First-principles data

alpha-NaFeO2-type HfSrN₂ (#166) by WC -> calculated band gap 0.2 eV
ordered Cd₀.₂₅Zn₀.₇₅O (#215), same cell size and shape as MgZn₃O₄ by r2SCAN -> calculated smallest direct gap 0.790 eV [experimental value: Cd0.25Zn0.75O (alloy, P63mc): band gap = 2.46 eV (film, near-band-edge luminescence)]
V₃TaCN (#8) by PET-OMat-S (machine-learned potential) -> bulk modulus 228 GPa
CaB2O4 (Cccm) by r2SCAN+D3(BJ) -> static permittivity 8
Al₂V₆C (#71) by PBEsol -> elastic Debye temperature 563.0 K
Co₃V (#221) by HSE06 -> calculated band gap 0.0 eV
CrB-type NiB, uniaxially strained by -4.5% along [010] by HSE06 -> calculated band gap 0.0 eV [experimental value: unstrained NiB (Cmcm): band gap = 0 eV (metallic, no gap)]
FeTi₄ (#87), pressurized to 3 GPa by r2SCAN -> change in volume -2.112 %